Simulation summary

With r²SCAN, we obtain for Zn4Se2STe (space group I-42m) a cell volume per atom of 23.2 Å^3/atom.
Calculations on Te (space group P3121) with PBEsol+D3(BJ) (remark: doubtful: it relaxed to a cell whose proportions differ from the given one's by over 8%) yield a cell volume per atom of 30.9 Å^3/atom. As measured, it has a volume of 33.77 Å³/atom (diffraction).
Calculations on Ti2GeN (space group P63/mmc) with AM05 yield a cell volume per atom of 12.5 Å^3/atom.
With PET-OMAD-S (machine-learned potential), we obtain for Hg5ZnSe2Te4 (space group P3m1) a cell volume per atom of 31.6 Å^3/atom.
Calculations on InAl2GaBAs5 (space group Cm) ((001) in-plane biaxial strain of +1%) with GGA-PBEsol yield a cell volume per atom of 21.8 Å^3/atom.
With rVV10, we obtain for Nb3MoS8 (space group R3m) (-1.5% biaxial strain in the (0001) plane) a cell volume per atom of 19.1 Å^3/atom.
Calculations on spinel MgIn2O4 (space group Fd-3m) with PBEsol+D3(BJ) yield a cell volume per atom of 12.6 Å^3/atom.
Calculations on NiAs-type MgS (space group P63/mmc) with GGA-PBEsol yield a cell volume per atom of 17.5 Å^3/atom. In the lab, MgS (Fm-3m) shows a volume of 17.61 Å³/atom (diffraction).
Calculations on half-Heusler TaCoSn (space group F-43m) with PET-OMAD-S (machine-learned potential) yield a cell volume per atom of 17.0 Å^3/atom.
With PET-OMat-S (machine-learned potential), we obtain for W2MoNi (space group P4/mmm) a cell volume per atom of 14.7 Å^3/atom.
Calculations on Rb3SeO4F (space group P-43m) with r²SCAN yield a cell volume per atom of 21.3 Å^3/atom.
With GGA-PBEsol, we obtain for TeSe3O8 (space group C2) a cell volume per atom of 14.2 Å^3/atom.
With r2SCAN-L, we obtain for WNiCu2 (space group P4mm) a cell volume per atom of 12.6 Å^3/atom.
With vdW-DF3-opt1, we obtain for LaY2In3 (space group P4/mmm) a cell volume per atom of 26.9 Å^3/atom.
With r²SCAN, we obtain for ScPtCo4 (space group F-43m) a cell volume per atom of 12.9 Å^3/atom.
Calculations on IrRu (space group Pmma) with OFR2 yield a cell volume per atom of 13.8 Å^3/atom.
With DFT-LDA, we obtain for KRb2Cu3P2 (space group R-3m) a cell volume per atom of 23.1 Å^3/atom.
Calculations on Cs2Na2SeTe (space group P4mm) with HSE yield a cell volume per atom of 37.3 Å^3/atom.
Calculations on HfAlC2 (space group P4/mmm) (ε_[001] = +1.2%, uniaxial) with PET-MAD-S 1.6 (machine-learned potential) yield a cell volume per atom of 11.3 Å^3/atom.
With TPSS, we obtain for Ti3MoW2Ge2Si (space group Amm2) a cell volume per atom of 15.3 Å^3/atom.
With DFT-LDA, we obtain for SnPbGe3Si3 (space group Pm) a cell volume per atom of 23.7 Å^3/atom.
With r2SCAN+rVV10, we obtain for stannite-type Cu2ZnGeS4 a cell volume per atom of 18.3 Å^3/atom.
Calculations on stannite Cu2MnSnS4 with r2SCAN+rVV10 yield a cell volume per atom of 20.1 Å^3/atom.
Calculations on SrCaAu2P2 (space group P-3m1) with GGA-PBEsol yield a cell volume per atom of 21.3 Å^3/atom.
Calculations on Cs2CuInCl6 (space group Fm-3m) with r²SCAN yield a cell volume per atom of 26.7 Å^3/atom.
With GGA-PBEsol, we obtain for WRuNi2 (space group P4/mmm) a cell volume per atom of 12.4 Å^3/atom.
With SevenNet-l3i5 (machine-learned potential), we obtain for NbRuIrMo (space group Pmmm) a cell volume per atom of 15.7 Å^3/atom.
With optB86b-vdW, we obtain for ZrSe5 (space group Cmcm) a cell volume per atom of 26.2 Å^3/atom.
With TM, we obtain for Zr2AuAg (space group P4mm) a cell volume per atom of 19.6 Å^3/atom.
Calculations on La2Y2PSbBi2 (space group P2/m) with HSE yield a cell volume per atom of 31.2 Å^3/atom.
Calculations on orthorhombic perovskite KNbO3 ((001) in-plane biaxial strain of -2.4%) with MACE-MPA-0 (machine-learned potential) yield a cell volume per atom of 13.3 Å^3/atom. When unstrained KNbO3 (Amm2) is measured, the volume is 12.94 Å³/atom (diffraction).
Calculations on CoNi3Cu2 (space group P2/m) with r²SCAN yield a cell volume per atom of 10.9 Å^3/atom.